At the r2SCAN level, Ca3Ni8In (R3m) (at 5 GPa) shows a mean atomic volume of 14.0 A^3/atom.
According to r2SCAN, CuMnNaSe2 (Cm, #8) (biaxially strained by +1.6% in the (001) plane) has a lattice parameter along the a axis of 7.198 Å, a lattice parameter b of 4.158 Å, a unit-cell edge length c of 7.063 Å, a theoretical density of 4.705 g cm⁻³, a mean distance to the closest neighbouring atom of 2.590 Å and a smallest first-neighbour distance of copper of 2.519 Å.
According to HSE06, F4HLi5 (R-3m, #166) (under biaxial strain of +4.5% in the (0001) plane, other dimensions fixed) has a mean distance to the closest neighbouring atom of 2.063 Å, a smallest first-neighbour distance of lithium of 2.058 Å and a maximum first-shell Li–neighbour separation r_max of 2.087 Å.
According to PET-OMat-S (machine-learned potential), AuCu2Sn4 (R-3m, #166) has a mean atomic volume of 22.0 A^3/atom.
At the TPSSh level, Ag2MgSe4Sn (I-42m, #121) (biaxially strained by -0.75% in the (110) plane) shows a calculated minimum direct energy gap of 0.864 eV.
At the r2SCAN+rVV10 level, AlLiPdZr (P-43m, #215) shows an electronic DOS in a window of about ±0.4 eV centered on the Fermi energy of 0.275 states/eV per atom.
According to MEAM (force field), Mo3Pt5 (Cmmm, #65) (remark: doubtful: it relaxed to a cell whose proportions differ from the given one's by over 8%) has a θ_D from elastic constants of 285.6 K.
At the r2SCAN+D3(BJ) level, C11H12FIN4O3 (P1) shows a lattice parameter b of 6.825 Å, a unit-cell edge length c of 8.990 Å, a theoretical density of 2.068 g cm⁻³, a mean distance to the closest neighbouring atom of 1.177 Å, a smallest first-neighbour distance of carbon of 1.075 Å and a maximum first-shell C–neighbour separation r_max of 1.430 Å. Experimentally, it has a = 5.26, b = 7.157, c = 9.013 Å (single crystal, 293 K, single-crystal X-ray diffraction, on the paper's own axes).